Calculated properties

| Compound | Symmetry | Method | Result | measured |
|---|---|---|---|---|
| trirutile V$_{2}$WO$_{6}$ | - | r2SCAN+rVV10 | electronic density of states near the Fermi level (within about 0.4 eV) 0.375 states/eV per atom; spin polarization near the Fermi level 99.05 %; largest local magnetic moment (spin contribution) 1.550 μB | ordered moment 0.9 μB (for V, neutron powder diffraction) |
| tetragonal Al$_{2}$Au$_{4}$Mn | I4/mmm | DFT (r2SCAN) | electronic density of states near the Fermi level (within about 0.4 eV) 0.358 states/eV per atom; largest local magnetic moment (spin contribution) 3.885 μB | - |